hexagonal CuGa2N4Si in No. 187, (0001) in-plane biaxial strain of +1.5% by PBEsol -> volume 10.5 Å³/atom
cubic ordered BaHf0.5Zr0.5O3 in No. 225, (001) in-plane biaxial strain of -0.5% by PBEsol -> volume 14.4 Å³/atom
Mg2Hg2Se3Te in Pm by PBEsol -> volume 29.0 Å³/atom
Hf5S2Se8 in P-3m1, +3% biaxial strain in the (0001) plane by PET-OMat-S+D3(BJ) (machine-learned potential) -> volume 24.7 Å³/atom
trigonal ordered Ta0.25Nb0.75N in No. 156, 9 GPa by PET-OMAD-S (machine-learned potential) -> volume 10.3 Å³/atom
cubic ordered Cd0.75Zn0.25S in No. 215 by PBEsol -> volume 23.2 Å³/atom
cubic cobalt rhodite (CoRh2O4) in No. 227, (001) in-plane biaxial strain of -2% by MACE-MPA-0 (machine-learned potential) -> volume 11.2 Å³/atom
CdZnO2 in P3m1, +1.5% biaxial strain in the (0001) plane by PBE -> volume 14.7 Å³/atom
cubic HgY in No. 221 by rSCAN -> volume 25.5 Å³/atom [expt.: volume 24.92 Å³/atom (diffraction)]
tetragonal AlGaMgSe4 in No. 82, 2 GPa by r2SCAN -> volume 24.4 Å³/atom
triclinic ordered Ga0.8Al0.2As0.2P0.2Sb0.6 in No. 1, P1 configuration, 80% heteroatomic pairs by r2SCAN -> volume 25.7 Å³/atom
tetragonal B2CoV in No. 119, 7.5 GPa by PBEsol -> volume 8.0 Å³/atom
hexagonal K6S4Zn in No. 186, +1.5% uniaxial strain parallel to [11-20] by PBEsol -> volume 28.3 Å³/atom
tetragonal CaCdO2 in No. 123 by PET-OMat-S (machine-learned potential) -> volume 13.9 Å³/atom
cubic Al2LiNi in No. 225 by SCAN -> volume 12.3 Å³/atom
monoclinic Co3O6PdPt2 in No. 12, (001) in-plane biaxial strain of +1.2% by PET-OMat-S (machine-learned potential) -> volume 10.7 Å³/atom
B3 aluminum phosphide, +2.4% uniaxial strain parallel to [110] by GFN1-xTB (tight binding) -> volume 21.7 Å³/atom
monoclinic ordered In0.5Ga0.5N in No. 8, (010) in-plane biaxial strain of -1.5% by PBEsol -> volume 13.1 Å³/atom
cubic Ba2O6PbZr in No. 225 by r2SCAN -> volume 15.3 Å³/atom
hexagonal C3In3Sc in No. 194 by PET-OMat-S (machine-learned potential) -> volume 15.8 Å³/atom
cubic GePb in No. 216 by PBE -> volume 34.1 Å³/atom
Fe3Co2Mn in P-3m1, +0.5% biaxial strain in the (0001) plane by PBEsol -> volume 11.0 Å³/atom
tetragonal Cs2NiO2 in No. 139 by PBEsol -> volume 25.4 Å³/atom
Zr2CrB2 in P4/mbm, +1% biaxial strain in the (001) plane by PBE (remark: not the ground state) -> volume 13.3 Å³/atom